We ran drift-diffusion with the PBEsol/HSE06 barrier on TiN on 2.1 nm HfO2 and 0.5 nm SiO2, cap plane with 1 Al and 2 Zr, oxygen plane with 3 vacant, contact plane with 4 vacant, second plane with 1 C and found that its threshold voltage is 0.616 V and its channel charge is 1.43 10¹²/cm².
When perovskite LaInO₃ is calculated with r2SCAN+rVV10, the volume is 13.9 Å³ per atom. When it is measured, the volume is 13.97 Å³/atom (295 K, diffraction).
We ran r²SCAN on Ta₂MoBeB₅ (C2) and found that its magnetic moment is 0.00 μB per atom.
We ran r2SCAN+rVV10 on RbCu₂Si(001) surface (Cmmm) and found that its work function is 1.79 eV.
When Hᵢ in TbThAl₄ (F-43m) is calculated with r²SCAN (remark: 4f moments left out), the binding energy of one added H atom is -0.23 eV, the volume that one added H atom takes up is 3.6 Å³ and the change of the cell's net moment with one H atom added is 0.00 μB.
When TlSbF8 (P-1) is calculated with r²SCAN, the density-of-states mass of the electrons is 0.79 mₑ, the electron mass in the lightest direction is 0.75 mₑ, the electron mass in the heaviest direction is 0.84 mₑ, the electrons' distance to the next band at their edge is 3.23 eV, the density-of-states mass of the holes is 16.90 mₑ and the hole mass in the lightest direction is 4.46 mₑ.
When ZnSnCl₆ (P312) is calculated with r2SCAN+rVV10, the energy above competing phases is 59 meV/atom.
When Mg ZIF with CN at position 2 and H at 4 and 5 is calculated with the DFT code (rVV10), the stiffness under even strain is 3.82 GPa, the static permittivity is 3.06 and the density is 0.817 g/cm³.
We ran r²SCAN on ZrO2: monoclinic ZrO2 with 1 C added and 3 O removed, in charge state −1, structure 763fc7 and found that its energy from the start is -0.97 eV.
We ran r²SCAN on BeAl2O4 (Pnma) and found that its volume is 8.1 Å³ per atom. In the lab, it shows a volume of 8.14 Å³/atom (diffraction).
When Cd(pyrazine)2NbOF5 at −0.5% strain is calculated with PBE-D4, the free diameter at the neck is 4.28 Å, the binding of CO2 is 39.7 kJ/mol, the binding of C2H2 is 40.4 kJ/mol and the binding of Xe is 36.7 kJ/mol.
We ran r2SCAN+rVV10 on CsBaInSe₃ (Cmcm) and found that its formation energy is -1.50 eV per atom.
When CsCu₂S₂ (I4/mmm) is calculated with GGA-PBE, the volume is 22.1 Å³ per atom.
When LaPt (P-6m2) is calculated with r2SCAN+rVV10, the volume is 27.2 Å³ per atom.
When Ir₅Ga₄Sn(001) surface (P4/mmm) (another cut) is calculated with r²SCAN, the surface energy is 1.33 J/m².
We ran GGA-PBE on CsPt₂Cd (P6₃/mmc) and found that its density is 8.43 g/cm³, its energy above competing phases is -25 meV/atom, its cohesive energy is 3.34 eV/atom and its states at Fermi level is 0.50 per eV per atom.
We ran r²SCAN on Li₂BaCaH₆ (Cm) and found that its binding energy of a hydrogen-like donor is 34.86 meV, its orbital radius of a hydrogen-like donor is 12.6 Å and its static permittivity that screens a point charge is 16.3.
When NaSnN (P6₃mc) is calculated with r2SCAN+rVV10, the density is 4.96 g/cm³, the energy above competing phases is 18 meV/atom and the cohesive energy is 3.34 eV/atom.
We ran r2SCAN+rVV10 on LiPtInPb (F-43m) and found that its volume is 19.0 Å³ per atom.
We ran r2SCAN on GaSb grown at 600 °C (anion share 0.5) with Be at a doping level of 10^18.5 cm⁻³ (remark: an upper limit) and found that its log10 of the compensating charge per cm³ is 12.
We ran r2SCAN+rVV10 on Tm2TeS2 (Immm) and found that its volume is 28.4 Å³ per atom.
We ran diode avalanche simulation with ionisation coefficients from HSE06-matched PBE bands and PBE phonons on a doped GaAs layer (d = 0.6 µm, N = 1·10¹⁵ cm⁻³) and found that its breakdown voltage is 19.9 V.
We ran r2SCAN+rVV10 on Li3NbO4 (P2/c) and found that its magnetic moment is 0.00 μB per atom.
When HoRu₃C(100) surface (Pm-3m) is calculated with RPBE, the adsorption energy of N by RPBE is -1.50 eV.
We ran r²SCAN on TiVN₂ (R-3m) and found that its largest atomic moment is 1.40 μB, its magnetisation is 0.00 T, its size of the spin polarisation at Fermi level is 0.0 % and its lead of parallel spins over the best other order is -197 meV per magnetic atom.
We ran r²SCAN on Hf₄Ga₂C₃ (R-3m) and found that its formation energy is -0.87 eV per atom.
When CaAl₂Si₂(0001) surface (P-3m1) is calculated with r²SCAN, the surface energy is 0.90 J/m².
We ran a hybrid's calculation of manganese's light (HSE06 ΔSCF on r2SCAN+U's structure, scaled to measurement) on hexagonal LiCdBO₃ and found that its energy of Mn²⁺'s emission is 1.78 eV.
We ran r²SCAN on the (001) surface of Sb-containing Si at a relative H chemical potential of −0.2 eV and found that its surface energy is 0.517 J/m², its clearing potential is -1.06 eV, its distance to a phase boundary is 0.036 eV and its segregation energy is -1.35 eV.
When MgO: MgO with 1 B, 1 O and 2 H added, and 2 Mg removed, in charge state −1, structure 0c2d95 is calculated with r²SCAN, the energy from the start is -7.73 eV.
We ran r2SCAN+rVV10 on Mg₂InNbO₆ (R3) and found that its density is 5.23 g/cm³ and its cohesive energy is 5.73 eV/atom.
We ran r²SCAN on OsRhPt7Au (Pm) and found that its density is 20.21 g/cm³, its energy above competing phases is 76 meV/atom, its cohesive energy is 5.58 eV/atom and its states at Fermi level is 1.13 per eV per atom.